First-principles data

formula  space group  system  method  remark  electron affinity (EA) [eV]  experimental value
wurtzite ZnO  P63mc  (10-10) surface, 8.5 Å film  DFT-r2SCAN  -  4.7  electron affinity 4.6 eV ((10-10) face)
zinc-blende SnC  F-43m  (110) surface, 3.6 Å film, hydrogen-capped  DFT (LDA)  -  2.0  -
BaZnPF(100)  P4/nmm  6.3 Å thick film  RPBE  -  2.7  -
Y2ScInN4  C2/m  (010) surface, 6.7 Å film  DFT-PBE  -  2.4  -
β-silicon nitride(0001)  -  7.3 Å thick film  DFT-PBEsol  -  3.9  Si3N4 (amorphous): electron affinity 2 eV
ordered CuGa0.5In0.5O2(11-20)  P-3m1  6.3 Å thick film  DFT-PBEsol  -  4.4  -
ordered Cd0.2Zn0.8S(11-20)  R3m  7.7 Å thick film  RPBE  -  3.6  -
InSb  -  (110) film, about 12 Å thick, with Bi for the outermost Sb  DFT-r2SCAN  -  3.6  -
HfPtSSe3  Pm  2D sheet, 2L  r²SCAN+rVV10  doubtful  4.9  -
ordered In0.5Ga0.5Sb(100)  Pmn21  8.8 Å thick film  DFT (LDA)  -  4.1  -
ordered Sn0.5Si0.5O2(010)  Cmmm  9.7 Å thick film  DFT-PBE  -  5.6  -
ScSbSe2Te  R3m  2D sheet, 1 monolayer  DFT (LDA)  doubtful  4.2  -
ordered InTe0.5S0.5  -  2D sheet  HSE06@PBE  doubtful  4.0  -
TiSiC2(11-20)  P3m1  8.0 Å thick film  DFT-HSE06  -  3.3  -
InGa2AlSb4  R3m  (11-20) surface, 11.0 Å film  DFT-HSE06  -  3.9  -
ordered W0.75Mo0.25S1.5Se0.5  Cm  2D sheet, 2L  DFT (LDA)  doubtful  4.7  -
quartz-type germania(0001)  -  7.6 Å thick film  DFT (LDA)  -  5.8  -
HfSSe  -  sheet  DFT-HSE06  doubtful  4.8  -
Al2NP  P3m1  (11-20) surface, 3.5 Å film  HSE06+D3(BJ)  -  2.8  -
zinc-blende gallium phosphide(110)  -  11.7 Å thick film  DFT-PBE  -  4.1  electron affinity 3.45 eV (single crystal, (110) face, cleaved surface, approximate preliminary value, photoemission)
Li3Al2GaO6  P31m  (10-10) surface, 9.3 Å film  DFT-PBE  -  3.9  -
zinc silicon nitride (ZnSiN2)  P3m1  (11-20) face, 7.7 Å thick film  HSE06@PBE  -  3.8  -
ordered Cd0.5Zn0.5O(010)  Cm  6.8 Å thick film  DFT (LDA)  -  5.2  -
rutile titanium dioxide(100)  -  13.9 Å thick film  DFT-r2SCAN  -  5.4  TiO2 (rutile, P42/mnm): electron affinity 4 eV